Simulation summary

## AsSbSeTe2, sheet
WC results
remark: doubtful: it includes the strain energy of another functional's geometry
E$_f$: -0.08 eV atom⁻¹

## YSc2N3 [P21/m]
PET-OMat-S (machine-learned potential) results
volume per atom: 12.6 Å^3/atom

## GaBAsSb [P3m1]
DFT-LDA results
volume per atom: 19.1 Å^3/atom

## Sr$_2$TiN$_2$Br$_2$ [I4/mmm], uniaxial strain ε = -0.8% along [001]
DFT (PBE) results
volume per atom: 21.5 Å^3/atom

## HfRuSi$_2$ (hafnium ruthenium silicide) [Pmma]
r2SCAN meta-GGA results
density of electronic states g(E) within roughly 0.2 eV on either side of the Fermi level: 0.501 states/eV per atom

## Al$_2$PAs [P3m1]
DFT-LDA results
volume per atom: 21.2 Å^3/atom

## K$_3$VSi$_2$O$_7$ [Cmcm]
PBE+U results
calculated E$_g$ sampled on the k-grid (possibly larger than the full-zone gap, set to 0 when less than 0.1 eV): 1.91 eV

## Mg$_2$STe [P4/mmm]
GLLB-SC results
remark: doubtful
orientationally averaged effective hole mass (harmonic average): 0.425 m₀

## GeSi$_5$ [I-4m2]
DFT (PBEsol) results
wavenumber of the lowest-lying optical phonon at the Brillouin zone centre (negative if imaginary): 108.1 cm⁻¹

## HfZrO4 [Cmmm], +3% uniaxial strain along [100]
DFT (PBEsol) results
unit-cell edge length a: 7.032 Å
b: 6.855 Å
c: 3.190 Å
density: 7.208 g/cm³
average distance from each atom to its closest neighbor: 2.091 Å
shortest Hf–neighbor distance in the first coordination shell: 2.072 Å

## Sn$_2$SbNbO$_6$ [Amm2]
DFT (PBEsol) results
volume per atom: 16.4 Å^3/atom

## copper cobalt tin sulfide [Fmm2]
DFT (PBEsol) results
volume per atom: 18.7 Å^3/atom
expt.: Cu2CoSnS4 (I-42m): volume 19.63 Å³/atom (diffraction)